{"compound": "Mo1 N2 V1", "space_group": "P3̄m1, trigonal", "method": "HSE", "V/N [Å3/atom]": 9.1}
{"compound": "Bi2 Ga5 P1 Sb2", "space_group": "R3m, rhombohedral", "method": "r²SCAN", "V/N [Å3/atom]": 28.3}
{"compound": "Ag2 Sb1 Sc1", "space_group": "P4/mmm, tetragonal", "method": "OFR2", "V/N [Å3/atom]": 19.7}
{"compound": "As1 S1 Sn2", "space_group": "R3̄m, rhombohedral", "method": "SCAN+rVV10", "V/N [Å3/atom]": 23.7}
{"compound": "PdRh2", "space_group": "I4/mmm", "method": "HSE", "V/N [Å3/atom]": 14.0}
{"compound": "Cu3 Ni3 Sn2", "space_group": "Fmmm, orthorhombic", "system": "(100)-plane biaxial strain: +3%", "method": "HSE", "V/N [Å3/atom]": 13.4}
{"compound": "Al1 Cu1 S4 Zn2", "space_group": "I4̄, tetragonal", "method": "r²SCAN", "V/N [Å3/atom]": 18.9}
{"compound": "RuPt2RhAl2", "space_group": "P-4m2", "method": "HSE", "V/N [Å3/atom]": 16.6}
{"compound": "Cd1 In1 Ni1 Pd1", "space_group": "F4̄3m, cubic", "method": "SOGGA11", "V/N [Å3/atom]": 17.3}
{"compound": "B1 Pt3 Zr1", "space_group": "Pm3̄m, cubic", "method": "r²SCAN", "V/N [Å3/atom]": 15.4}
{"compound": "Cu1 Ge2 P3", "space_group": "Cm, monoclinic", "method": "HSE", "V/N [Å3/atom]": 19.2}
{"compound": "Cd3Al2O6", "space_group": "I4/mmm", "system": "at 6 GPa", "method": "PET-MAD-S 1.6 (machine-learned potential)", "V/N [Å3/atom]": 10.9}
{"compound": "Ti3Cd2", "space_group": "R-3m", "method": "PET-OMat-S (machine-learned potential)", "V/N [Å3/atom]": 18.9}
{"compound": "As2 H2 O6 Zr1", "space_group": "P3̄, trigonal", "method": "r2SCAN+D3(BJ)", "V/N [Å3/atom]": 13.0}
{"compound": "C15 TaV2", "space_group": "Fd-3m", "system": "-1% uniaxial strain along [110]", "method": "PET-OMat-S (machine-learned potential)", "V/N [Å3/atom]": 15.1, "expt.": "unstrained TaV2 (Fd-3m): volume 15.29 Å³/atom (diffraction)"}
{"compound": "Li1 Mo1 Na1 O4", "space_group": "I4̄, tetragonal", "method": "GGA-PBEsol", "V/N [Å3/atom]": 16.1}
{"compound": "Cu1 Pb1 Se1 Te1", "space_group": "Pmn2₁, orthorhombic", "method": "rVV10", "V/N [Å3/atom]": 29.1}
{"compound": "C2 Hf3 Sn2 Zr1", "space_group": "P3m1, trigonal", "method": "BLYP", "V/N [Å3/atom]": 18.4}
{"compound": "Hg1 Mg3 S4", "space_group": "P4̄3m, cubic", "system": "at a pressure of 3 GPa", "method": "r2SCAN+D4", "V/N [Å3/atom]": 22.1}
{"compound": "Al4 C2 Fe3 Mn1 Y2", "space_group": "Fmmm, orthorhombic", "method": "r²SCAN", "V/N [Å3/atom]": 13.7}
{"compound": "Al1 Cd4 In1 Si2 Sr2", "space_group": "C2, monoclinic", "method": "HSE12", "V/N [Å3/atom]": 24.0}
{"compound": "In2 Ir1 Li1", "space_group": "Fm3̄m, cubic", "method": "GGA-PBEsol", "V/N [Å3/atom]": 16.7, "expt.": "volume 16.88 Å³/atom (diffraction)"}
{"compound": "Ba1 Cu1 Sn3", "space_group": "I4mm, tetragonal", "method": "DFT-LDA", "V/N [Å3/atom]": 25.5}
{"compound": "Ge2 Ru2 Sr1", "space_group": "I4/mmm, tetragonal", "method": "HISS", "V/N [Å3/atom]": 19.0}
{"compound": "Ge1 Ru1 Sn1", "space_group": "F4̄3m, cubic", "method": "AM05", "V/N [Å3/atom]": 18.9}
{"compound": "MgSnPAs", "space_group": "R3m", "method": "r²SCAN", "V/N [Å3/atom]": 26.5}
{"compound": "Nb3 Se2 V1", "space_group": "P4mm, tetragonal", "method": "rVV10", "V/N [Å3/atom]": 19.1}
{"compound": "Cu1 Ru1 Ta4 W4", "space_group": "Cmmm, orthorhombic", "method": "HSE", "V/N [Å3/atom]": 16.1}
{"compound": "Ga3 In1 P2 Sb2", "space_group": "P3m1, trigonal", "method": "HSE", "V/N [Å3/atom]": 25.9}
{"compound": "Hg1 Pt1 S2", "space_group": "P3m1, trigonal", "method": "MACE-MPA-0 (machine-learned potential)", "remark": "doubtful: it relaxed to a cell whose proportions differ from the given one's by over 8%", "V/N [Å3/atom]": 25.3}
{"compound": "Sc1 Si2 Y1", "space_group": "Amm2, orthorhombic", "method": "SevenNet-0 (machine-learned potential)", "V/N [Å3/atom]": 20.1}
{"compound": "Ag1 F4 Na1", "space_group": "I4/mcm, tetragonal", "method": "PET-MAD-S 1.6 (machine-learned potential)", "V/N [Å3/atom]": 13.4, "expt.": "volume 13.50 Å³/atom (diffraction)"}